Computed values

We ran PBEsol on the (001) face of orthorhombic SrMgO2 (Pnma) (t_film = 5.4 Å) and found that its ionization energy is 5.52 eV.

When the (010) face of M'-type YTaO4 (t_film = 11.1 Å) is calculated with LDA, the ionization energy is 7.74 eV.

When the (0001) surface of beta-Ge3N4 (P63/m) (4.6 Å film) is calculated with LDA, the ionization energy is 6.39 eV.

We ran WC on the (010) surface of marcasite-type OsP2 (Pnnm) (8.8 Å film) and found that its ionization energy is 5.22 eV.

When a (111) film of Li2Te (about 11 Å thick) is calculated with PBE, the ionization energy is 4.57 eV.

As measured, MoS2 (2H monolayer, P63/mmc) has an ionisation energy of 6.02 eV (monolayer, UPS). When a sheet of 3R-MoS2 (R3m) (1 layer) is calculated with SCAN, the ionization energy is 6.18 eV.

When a sheet of Bi3SbTe6 (Cm) (1 layer) is calculated with HSE06@PBE, the ionization energy is 5.47 eV.

We ran RPBE on the (001) surface of reidite (ZrSiO4) (I41/a) (10.6 Å film) and found that its ionization energy is 7.25 eV.